Simulation summary

In2GaAlO4 (I-4)
functional: hybrid DFT (HSE06)
computed band-gap energy: 2.26 eV

Al₃GaNPAs₂ (Cm, No. 8)
functional: LAK
computed band-gap energy: 1.36 eV

CsRbNbCl₄Br₂ (I-4m2, No. 119), -3% uniaxial strain along [001]
functional: PBEsol+DMFT
computed band-gap energy: 0.00 eV

Cd₅Zn₂Se₇ (R3m, No. 160), +1.5% biaxial strain in the (0001) plane
functional: optPBE-vdW
computed band-gap energy: 0.54 eV

MnHg3Se4 (P-43m), -0.5% biaxial strain in the (111) plane
functional: hybrid DFT (HSE06)
remark: doubtful
computed band-gap energy: 0.25 eV

Rb₂PdS₂ (Cmc2₁, No. 36)
functional: hybrid DFT (HSE06)
computed band-gap energy: 2.34 eV

Rb₃NaAu₂Bi₂ (Pm, No. 6)
functional: DFT-LDA
computed band-gap energy: 0.54 eV

Cs2H2SSe (P1)
functional: TASK
computed band-gap energy: 4.99 eV

scrutinyite-type SnO₂, -4.5% biaxial strain in the (100) plane, other dimensions held
functional: DSH
computed band-gap energy: 5.14 eV
experimental value: SnO2 (Pbcn): band gap 3.74 eV (film, optical transmission)

Cs₂ThI₆ (Fm-3m, No. 225)
functional: DD-RSH-CAM
computed band-gap energy: 5.05 eV

Nb₂Ti₄Ta₃ (P-3m1, No. 164)
functional: vdW-DF-cx
computed band-gap energy: 0.00 eV

ordered ZrS₁.₅Se₀.₅ (Fmm2, No. 42), at 8 GPa
functional: HSE06+D3(BJ)
computed band-gap energy: 0.00 eV

ScRuAl₅ (P4/mmm, No. 123)
functional: WC
computed band-gap energy: 0.00 eV

AgCuHgGeS₄ (I-4, No. 82), -3% uniaxial strain along [100], other dimensions held
functional: hybrid DFT (HSE06)
computed band-gap energy: 1.22 eV

BaAu₂HfSe₄ (I222, No. 23)
functional: DFT (PBEsol)
computed band-gap energy: 0.94 eV

TiPt₃S₈ (C2/m, No. 12)
functional: hybrid DFT (HSE06)
computed band-gap energy: 1.05 eV